Computed values

Mo3ReS8 (Imm2) (+1.2% uniaxial strain along [100]) was studied in DFT-LDA, where its average volume per atom equals 16.8 Å3/atom. Within SevenNet-0 (machine-learned potential), tetragonal LaFeSi (P4/nmm) (uniaxial strain ε = -1.5% along [001]) is found to have an average volume per atom of 19.9 Å3/atom. When InN (P63mc) is measured, the volume is 15.39 Å³/atom (diffraction). Within DFT-LDA, B1 indium nitride is found to have an average volume per atom of 12.2 Å3/atom. Within DFT (PBEsol), rhombohedral ordered In0.2Al0.8P (R3m) is found to have an average volume per atom of 21.4 Å3/atom. tetragonal WIrO6 (P4/mmm) (uniaxial strain ε = -2.4% along [001]) was studied in DFT (PBEsol), where its average volume per atom equals 13.2 Å3/atom. rhombohedral ordered In0.2Ga0.8N (R3m) ((0001) biaxial strain, ε = -3%) was studied in DFT-LDA, where its average volume per atom equals 11.3 Å3/atom. trigonal HfZrCrN3 (P3m1) was studied in MACE-MPA-0 (machine-learned potential), where its average volume per atom equals 10.7 Å3/atom. Within PET-OMat-S (machine-learned potential), Al5Cl9 (R-3c) (at 6 GPa) is found to have an average volume per atom of 20.6 Å3/atom.